monoclinic Mn<sub>3</sub>Be<sub>2</sub>N [C2/m] | r2SCAN+rVV10 | formation energy per atom -0.3 eV per atom
monoclinic Zr<sub>4</sub>Co<sub>2</sub>Cd<sub>2</sub>In<sub>3</sub> [P2/m] | r²SCAN | maximum atomic magnetic moment μ<sub>max</sub> 0.97 μ_B | saturation magnetic polarisation J<sub>s</sub> 0.00 T | magnitude of the spin polarization at the Fermi level 0.0 % | E(lowest non-FM order) − E(FM) -16 meV per magnetic atom
AgCaF4 [I4/mcm] | r²SCAN | mean atomic volume 14 Å^3/atom
CrMnPt2 [P4/mmm] | r²SCAN | calculated density 14.25 g/cc | formation energy ΔE<sub>cp</sub> relative to the most competing phases -23 meV per atom | crystal binding energy relative to isolated atoms 5.16 eV per atom | DOS(E<sub>F</sub>) 0.33 per eV per atom
cinnabar HgTe [P3<sub>1</sub>21] | r2SCAN+rVV10 | computed smallest valence-to-conduction band separation at the same k-point 0.89 eV; vs expt.: HgTe (F-43m): band gap = 0 eV (a semimetal, at an unstated temperature)
Sr2V3O8(OH) [P21/m] | r2SCAN+U | formation energy per atom -2.7 eV per atom
tetragonal GeO<sub>2</sub> [I4<sub>1</sub>/amd] | HSE06 | mean atomic volume 10 Å^3/atom; vs expt.: GeO2 (P42/mnm): volume = 9.20 Å³/atom (diffraction)
rhombohedral MnSi(BO<sub>3</sub>)<sub>2</sub> [R-3] | r2SCAN+U | shear modulus G 95 GPa | Young's modulus of elasticity 242 GPa
CsMgFeS3 [C2/m] | r2SCAN+rVV10 | maximum atomic magnetic moment μ<sub>max</sub> 3.46 μ_B | saturation magnetic polarisation J<sub>s</sub> 0.00 T | E(lowest non-FM order) − E(FM) -188.4 meV per magnetic atom
tetragonal Mn<sub>5</sub>Fe<sub>3</sub>As<sub>4</sub> [P-42m] | GGA-PBE | mean atomic volume 14 Å^3/atom
orthorhombic Ra<sub>2</sub>HgBi<sub>2</sub> [Ibam] | r2SCAN+rVV10 | formation energy per atom -0.8 eV per atom
monoclinic HSBr [P2<sub>1</sub>] | rev-vdW-DF2 | mean atomic volume 20 Å^3/atom
hexagonal Hf<sub>3</sub>Rh<sub>3</sub>Ge<sub>2</sub>Sb [P-62m] | r²SCAN | formation energy per atom -0.9 eV per atom
tetragonal BaZnSbH [P4/nmm] | GGA-PBE | calculated density 5.61 g/cc | crystal binding energy relative to isolated atoms 2.55 eV per atom | DOS(E<sub>F</sub>) 0.13 per eV per atom
monoclinic K<sub>3</sub>Na<sub>2</sub>Co<sub>2</sub>F<sub>12</sub> [Cm] | r2SCAN+U | calculated density 3.09 g/cc | formation energy ΔE<sub>cp</sub> relative to the most competing phases 19 meV per atom
monoclinic MnFeSc<sub>2</sub>O<sub>6</sub> [P2<sub>1</sub>/c] | r²SCAN | calculated density 4.84 g/cc | formation energy ΔE<sub>cp</sub> relative to the most competing phases 64 meV per atom | crystal binding energy relative to isolated atoms 6.12 eV per atom
orthorhombic UVC<sub>2</sub> [Pnma] | r2SCAN+rVV10 | mean atomic volume 12 Å^3/atom
tetragonal HfGe<sub>2</sub>O<sub>6</sub> [P4<sub>2</sub>/mnm] | r²SCAN | formation energy per atom -2.4 eV per atom
Mg2VO4 [Fd-3m] | r²SCAN | maximum atomic magnetic moment μ<sub>max</sub> 0.75 μ_B | saturation magnetic polarisation J<sub>s</sub> 0.00 T
B2 MnRh | r2SCAN+rVV10 | mean atomic volume 14 Å^3/atom; vs expt.: volume = 14.20 Å³/atom (diffraction)
CsNaSn2Se5 [Cc] | HSE06 | computed band-gap energy 1.7 eV
Y2Sc3Cu5Ge5 [R3m] | r²SCAN | formation energy per atom -0.7 eV per atom
KPt3Si [P4mm] | r²SCAN | formation energy per atom -0.4 eV per atom
trigonal Ta<sub>2</sub>CS<sub>2</sub> [P3m1] | r2SCAN+rVV10 | formation energy per atom -1.1 eV per atom
orthorhombic YMg<sub>2</sub>Al [Cmcm] | GGA-PBE | mean atomic volume 23 Å^3/atom
orthorhombic KAgO<sub>2</sub> [Cmcm] | HSE06 | formation energy per atom -0.6 eV per atom
hexagonal LuFeNi<sub>4</sub> [P-6m2] | r²SCAN | formation energy per atom -0.2 eV per atom
trigonal Sc<sub>2</sub>H [P-3m1] | GGA-PBE | magnetic moment per atom 0.2 μB/atom
orthorhombic Cs<sub>3</sub>CuO<sub>3</sub> [Cmcm] | r²SCAN | mean atomic volume 25 Å^3/atom
CeRu2B2 [Fddd] | r²SCAN | maximum atomic magnetic moment μ<sub>max</sub> 0.65 μ_B | saturation magnetic polarisation J<sub>s</sub> 0.09 T | magnitude of the spin polarization at the Fermi level 61 % | E(lowest non-FM order) − E(FM) 4 meV per magnetic atom
monoclinic Sr<sub>2</sub>PdGe<sub>2</sub>O<sub>7</sub> [C2/c] | r²SCAN | computed smallest valence-to-conduction band separation at the same k-point 2.22 eV
vacancy-ordered double perovskite Rb2HfCl6 [Fm-3m] | r2SCAN+rVV10 | magnetic moment per atom 0.0 μB/atom